Calculated properties

compound & symmetry & system & method & result & expt. \\
\hline
ZrTeS & P3m1 & - & rev-vdW-DF2 & cell volume per atom 26.3 Å^3/atom & - \\
beta-Ga2Se3 & Cc & - & at 0 K, r2SCAN & maximum rij^S 8.13 pm/V; maximum ratio of clamped n³r to the dielectric constant in the field direction 13.41 pm/V; constant-strain EO figure of merit n³r in the most favorable direction 155.3 pm/V & - \\
tetragonal CuCrSbO6 & P4_2nm & - & r2SCAN+U & ρ 6.01 g/cc; E_compound − E_competing phases 55 meV per atom & - \\
tetragonal La5AuIn2 & I4/mcm & - & DFT (r2SCAN) & enthalpy of formation -0.55 eV per atom & - \\
rhombohedral Sr2CoTeO6 & R-3 & - & r2SCAN+U & ρ 6.02 g/cc; E_compound − E_competing phases -42 meV per atom & - \\
pyrite-type CdS2 & - & - & strained cells' stresses (r2SCAN) & AMSET input longitudinal modulus 102 GPa & - \\
tetragonal NbNi5Cu2 & I4/mmm & (114) surface, no spin & DFT (r2SCAN) & surface energy σ 2.14 J m-2 & - \\
tetragonal YCo2B2 & I4/mmm & - & r2SCAN+rVV10 & average interband ε2 from 800 to 2500 nm 22.6; spectrally averaged (700–1350 nm) volume-normalised absorption of a small nanosphere in water 6.5 μm² per μm³; spectrally averaged (400–700 nm) volume-normalised absorption of a small nanosphere in water 19.7 μm² per μm³ & - \\
LaWN3 & R3c & - & DFT (r2SCAN) & cell volume per atom 13.0 Å^3/atom & - \\
KSbSe2 & P-1 & - & a photodiode's simulation (drift-diffusion, with HSE06's gap and AMSET on r2SCAN's bands) & bandwidth-efficiency product 0.00 GHz; QE at 780 nm 0.00 % & - \\
Ga4GeSb2Te & I-42m & bands: hse06, direction: fastest, kelvin: 300, field: 100, length: 50 & ensemble Monte Carlo (on r2SCAN's valleys corrected by HSE06) & electron peak velocity v_peak 1.06 10⁷ cm/s; field required for 90% of maximum electron velocity 3.6 kV/cm; electron drift velocity reduction from E_peak to 2E_peak 18 %; electron drift velocity at 100 kV/cm 0.47 10⁷ cm/s; average electron energy at 100 kV/cm 0.814 eV; average electron velocity over the first 50 nm at 100 kV/cm 3.84 10⁷ cm/s & - \\
tetragonal KInSe2 & I-42d & - & r2SCAN+rVV10 & cell volume per atom 31.5 Å^3/atom & KInSe2 (C2/c): volume = 31.17 Å³/atom (diffraction) \\
tetragonal Y4ZrN5 & I4/m & - & DFT (r2SCAN) & cell volume per atom 14.0 Å^3/atom & - \\
TaNbReB4 & Imm2 & - & Meep, on r2SCAN & wire-grid extinction ratio (ER) at λ = 365 nm 28.9 dB; wire grid polarizer transmission (365 nm) 65 % & - \\
tetragonal Cu2BeSnTe4 & I-4 & - & r2SCAN+rVV10 & κL along a at room temperature (BTE, r2SCAN) 9.84 W/m·K; κL along b at room temperature (r2SCAN, phonon BTE) 9.84 W/m·K; lattice thermal conductivity along [001] at room temperature obtained by solving the BTE with r2SCAN force constants 8.39 W/m·K; thermal-conductivity-weighted median phonon mean free path at room temperature from r2SCAN BTE calculations 131.3 nm; isotopically pure average lattice thermal conductivity at room temperature (r2SCAN, BTE) 9.61 W/m·K; four-phonon contribution to the total scattering rate of heat-carrying phonons at room temperature (BTE, r2SCAN) 13.8 % & - \\
corundum (aluminum oxide) & - & (0001) surface & DFT (r2SCAN) & IP 6.63 eV & - \\